DFT results

Within rev-vdW-DF2, WMo3Se3Te5 [P3m1] (+1.5% biaxial strain in the (0001) plane) is found to have an a-axis length of 3.499 Å, a unit-cell parameter c of 27.18 Å, a theoretical density of 7.761 g/cm3, an average nearest-neighbour interatomic distance of 2.654 Å, a shortest W nearest-neighbour distance of 2.730 Å and a largest W–ligand distance in the first coordination shell of 2.732 Å.

CoCu2 [I4/mmm] was studied in PBEsol, where its a-axis length equals 2.452 Å, its unit-cell parameter c equals 11.02 Å, its theoretical density equals 9.329 g/cm3 and its average nearest-neighbour interatomic distance equals 2.452 Å.

Within PBEsol, BaEuCu2Se2F2 [P4mm] (+2% biaxial strain in the (001) plane) is found to have an a-axis length of 4.145 Å, a unit-cell parameter c of 8.619 Å, a theoretical density of 6.866 g/cm3, an average nearest-neighbour interatomic distance of 2.505 Å, a shortest F nearest-neighbour distance of 2.480 Å and a largest F–ligand distance in the first coordination shell of 2.931 Å.

CO2 [P42/mnm] (at 2 GPa) was studied in HSE06+D3, where its a-axis length equals 4.090 Å, its unit-cell parameter c equals 4.611 Å, its theoretical density equals 1.895 g/cm3, its average nearest-neighbour interatomic distance equals 1.161 Å, its shortest C nearest-neighbour distance equals 1.161 Å and its largest C–ligand distance in the first coordination shell equals 1.161 Å. When CO2 (cubic, Pa-3) at ambient pressure is measured, the density is 1.56 g/cm³ (194 K).

Within r2SCAN, YbBi₂O₄I [P4/mmm] is found to have an a-axis length of 3.899 Å, a unit-cell parameter c of 9.729 Å, a theoretical density of 8.779 g/cm3 and an average nearest-neighbour interatomic distance of 2.405 Å. As measured, YbBi2O4I (P4/mmm) has a = 3.866, c = 9.505 Å (tetragonal P4/mmm, 30 K, time-of-flight neutron powder diffraction).

C₁₀H₁₀FeN₄O₁₀ [P1̄] (pressure: 3 GPa) was studied in r²SCAN+rVV10, where its a-axis length equals 4.558 Å, its cell length b equals 6.121 Å, its unit-cell parameter c equals 11.90 Å, its theoretical density equals 2.253 g/cm3, its average nearest-neighbour interatomic distance equals 1.173 Å and its shortest N nearest-neighbour distance equals 1.031 Å. In the lab, C10H10FeN4O10 (P-1) shows a = 4.929, b = 6.426, c = 12.281 Å (single crystal, 298 K, single-crystal X-ray diffraction, on the paper's own axes).

Hf₂SnS₄Te₂ [P3m1] (-1.6% (0001) biaxial strain) was studied in r²SCAN+D3(BJ), where its a-axis length equals 3.688 Å, its unit-cell parameter c equals 18.90 Å, its theoretical density equals 6.409 g/cm3, its average nearest-neighbour interatomic distance equals 2.620 Å, its shortest S nearest-neighbour distance equals 2.511 Å and its largest S–ligand distance in the first coordination shell equals 2.583 Å.

Within HSE06+D3, C6H10O6 [C2] (at 2 GPa) is found to have an a-axis length of 14.61 Å, a cell length b of 4.032 Å, a unit-cell parameter c of 6.712 Å, a theoretical density of 1.682 g/cm3, an average nearest-neighbour interatomic distance of 1.130 Å and a shortest H nearest-neighbour distance of 1.016 Å.

Within HSE06+D3, C6F8O4 [P-1] is found to have an a-axis length of 4.489 Å, a cell length b of 5.311 Å, a unit-cell parameter c of 10.02 Å, a theoretical density of 2.130 g/cm3, an average nearest-neighbour interatomic distance of 1.301 Å and a shortest O nearest-neighbour distance of 1.195 Å.

Within PBEsol, LaYMn₂Al₆ [Fm3̄m] is found to have an a-axis length of 9.104 Å, a theoretical density of 4.398 g/cm3 and an average nearest-neighbour interatomic distance of 2.464 Å.

NiCo₃B₂ [Fmm2] was studied in r2SCAN, where its a-axis length equals 4.219 Å, its cell length b equals 6.969 Å, its unit-cell parameter c equals 7.034 Å, its theoretical density equals 8.257 g/cm3 and its average nearest-neighbour interatomic distance equals 2.115 Å.

Be₈CoIrAl₂ [P4̄m2] (pressure: 1.5 GPa) was studied in HSE06, where its a-axis length equals 4.234 Å, its unit-cell parameter c equals 11.97 Å, its theoretical density equals 5.838 g/cm3, its average nearest-neighbour interatomic distance equals 2.217 Å, its shortest Ir nearest-neighbour distance equals 2.480 Å and its largest Ir–ligand distance in the first coordination shell equals 2.626 Å.

Within r2SCAN, Y₄GeBiSe₂ [Imma] (-3% (001) biaxial strain) is found to have an a-axis length of 8.157 Å, a cell length b of 8.188 Å, a unit-cell parameter c of 12.05 Å, a theoretical density of 6.563 g/cm3, an average nearest-neighbour interatomic distance of 2.865 Å and a shortest Y nearest-neighbour distance of 2.830 Å.

Within r2SCAN, ordered Ta₀.₅Nb₀.₅Mo₆ [R3̄] (-0.75% (0001) biaxial strain) is found to have an a-axis length of 11.76 Å, a unit-cell parameter c of 5.546 Å, a theoretical density of 10.69 g/cm3, an average nearest-neighbour interatomic distance of 2.707 Å, a shortest Ta nearest-neighbour distance of 2.748 Å and a largest Ta–ligand distance in the first coordination shell of 2.773 Å.

Within HSE06, Ba₄Sr₃MgGe₄ [Pm] (+2.25% (001) biaxial strain) is found to have an a-axis length of 8.708 Å, a cell length b of 5.241 Å, a unit-cell parameter c of 9.331 Å, a theoretical density of 4.396 g/cm3, an average nearest-neighbour interatomic distance of 3.217 Å and a shortest Ge nearest-neighbour distance of 2.936 Å.

Within r2SCAN, AuCu4Ag2In2 [C2/m] is found to have an a-axis length of 9.270 Å, a cell length b of 3.632 Å, a unit-cell parameter c of 8.817 Å, a theoretical density of 10.57 g/cm3, an average nearest-neighbour interatomic distance of 2.672 Å and an angle between the a and c axes of the conventional cell of 108.4 degrees.

K₂V₆O₁₃ [C2/m] was studied in PBE+U, where its a-axis length equals 15.57 Å, its cell length b equals 3.873 Å, its unit-cell parameter c equals 9.068 Å and its angle between the a and c axes of the conventional cell equals 99.60 degrees.

Within r2SCAN, Na₂LiNiH₆ [Fm3̄m] (pressure: 6 GPa) is found to have an a-axis length of 6.779 Å, a theoretical density of 2.509 g/cm3, an average nearest-neighbour interatomic distance of 1.749 Å, a shortest Na nearest-neighbour distance of 2.401 Å, a largest Na–ligand distance in the first coordination shell of 2.401 Å and a volumetric strain of -10.24 %.

Within PBEsol, Mn₂Fe₅Pd₃ [P2/m] (remark: doubtful) is found to have an a-axis length of 4.485 Å, a cell length b of 2.583 Å, a unit-cell parameter c of 10.62 Å, a theoretical density of 9.663 g/cm3, an average nearest-neighbour interatomic distance of 2.506 Å and an angle between the a and c axes of the conventional cell of 98.20 degrees.

dicobalt boride [I4/mcm] (pressure: 2.5 GPa) was studied in r2SCAN, where its a-axis length equals 4.907 Å, its unit-cell parameter c equals 4.244 Å, its theoretical density equals 8.363 g/cm3, its average nearest-neighbour interatomic distance equals 2.111 Å, its shortest Co nearest-neighbour distance equals 2.111 Å and its largest Co–ligand distance in the first coordination shell equals 2.691 Å. Experimentally, Co2B (CuAl2 type (C16), I4/mcm) at ambient pressure has a = 5.01, c = 4.21 Å. Experimentally, Co2B (I4/mcm) at ambient pressure has a density of 8100 kg/m³.

Within r2SCAN, ordered Zr₀.₂₅Ti₀.₇₅O₂ [Pm] (-1.2% [010] uniaxial strain) is found to have an a-axis length of 4.971 Å, a cell length b of 3.014 Å, a unit-cell parameter c of 9.621 Å, a theoretical density of 4.181 g/cm3, an average nearest-neighbour interatomic distance of 1.934 Å and a shortest Ti nearest-neighbour distance of 1.877 Å.

CdZn7O8 [P3m1] was studied in HSE06, where its a-axis length equals 3.291 Å, its unit-cell parameter c equals 21.40 Å, its theoretical density equals 5.775 g/cm3, its average nearest-neighbour interatomic distance equals 1.993 Å, its shortest Zn nearest-neighbour distance equals 1.971 Å and its largest Zn–ligand distance in the first coordination shell equals 1.999 Å.

Within r2SCAN, NbIrCo₂ [Amm2] (-2% [010] uniaxial strain) is found to have an a-axis length of 4.243 Å, a cell length b of 5.239 Å, a unit-cell parameter c of 9.228 Å, a theoretical density of 13.05 g/cm3, an average nearest-neighbour interatomic distance of 2.544 Å and a shortest Co nearest-neighbour distance of 2.498 Å.

UAsSe [P4/nmm] was studied in PBEsol, where its a-axis length equals 3.919 Å, its unit-cell parameter c equals 8.164 Å, its theoretical density equals 10.38 g/cm3 and its average nearest-neighbour interatomic distance equals 2.830 Å. Experimentally, UAsSe (P4/nmm) has a = 3.962, c = 8.422 Å (ZrSiS type) and a density of 9.831 g/cm³ (PbFCl type, X-ray diffraction).